Computed values

compound & symmetry & system & method & remark & result & expt. \\
\hline
HfRhNiCu & Pmmm & - & WC & - & ΔH$_{f}$ -0.6 eV/atom & - \\
ScAlN2 & R-3m & at 10 GPa & PET-OMAD-S (machine-learned potential) & - & min. optical phonon freq. at Γ (imag. as negative) 240.4 cm⁻¹; Tr(κ$_{L}$)/3 at 300 K 32.47 W m-1 K-1; basal-plane (⊥ c) lattice thermal conductivity at T = 300 K 33.50 W m-1 K-1; c-axis phonon thermal conductivity κ$_{ph}$ at T = 300 K 30.41 W m-1 K-1; orientation-averaged phonon thermal conductivity at 300 K for isotopically pure material 32.48 W m-1 K-1 & - \\
tetragonal AuCuHf$_{2}$Zr$_{8}$ & I4/mmm, #139 & - & r²SCAN & - & density ρ 8.609 g/cm^3; mean nearest-neighbour (NN) spacing 3.050 Å; unit cell dimension a 4.538 Å; unit-cell parameter c 25.23 Å; average distance d$_{avg}$ from Cu to the 12 nearest atoms 3.018 Å; average distance d$_{avg}$ from Au to the 12 nearest atoms 3.018 Å & - \\
Al3NAs2 & I-4m2 & - & GGA-PBEsol & without LO-TO splitting & top zone-centre optical mode 486 cm⁻¹ & - \\
rhombohedral KSTeY & R3m, #160 & - & HSE06+BSE & - & lowest direct exciton binding energy 0.352 eV; E$_{X}$ (lowest bright state) 2.477 eV & - \\
monoclinic Li$_{4}$S$_{6}$SiSn & Cm, #8 & - & GGA-PBEsol & without LO-TO splitting & top zone-centre optical mode 573 cm⁻¹ & - \\
rhombohedral CMgZr$_{2}$ & R3m, #160 & - & r²SCAN & - & volume 19 A^3/atom & - \\
Ca4SSe3 & Cmmm & - & DD-RSH-CAM & - & theoretical E$_{gap}$ 3.7 eV & - \\
TiPt3 & I4/mmm & on the lattice of TiAl3 & HSE & - & density of states N(E) averaged over approximately E$_{F}$ ± 0.2 eV 0.383 states/eV per atom; average electron speed at the Fermi level 5.600 10⁵ m/s & - \\
trigonal trigermanium tetranitride & P31c, #159 & +2.4% biaxial strain in the (11-20) plane & r²SCAN & - & ε$_{⊥}$ (normal to the (11$\bar{2}$0) plane) -1.679 % & - \\
stannite-type copper zinc tin selenide & - & +1% biaxial strain in the (110) plane & r²SCAN & - & volume 23 A^3/atom & unstrained Cu2ZnSnSe4 (I-42m): volume = 22.93 Å³/atom (diffraction) \\
KAg2PSe4 & I-42m & - & PET-OMat-S+D3(BJ) (machine-learned potential) & - & ΔH$_{f}$ -0.4 eV/atom & - \\
WCu & P63/mmc & - & r²SCAN & - & ΔH$_{f}$ 1.2 eV/atom & - \\
monoclinic AlCdCuS$_{3}$ & Cm, #8 & - & LDA & - & theoretical min. direct gap 0.798 eV & - \\
trigonal AcO$_{6}$ScTe & P312, #149 & -1% uniaxial strain along [0001] & r²SCAN & - & theoretical E$_{gap}$ 3.7 eV & - \\
tetragonal Co$_{5}$Fe$_{4}$ & I4/mmm, #139 & - & r²SCAN & doubtful: it relaxed to a cell whose proportions differ from the given one's by over 8% & volume 11 A^3/atom & - \\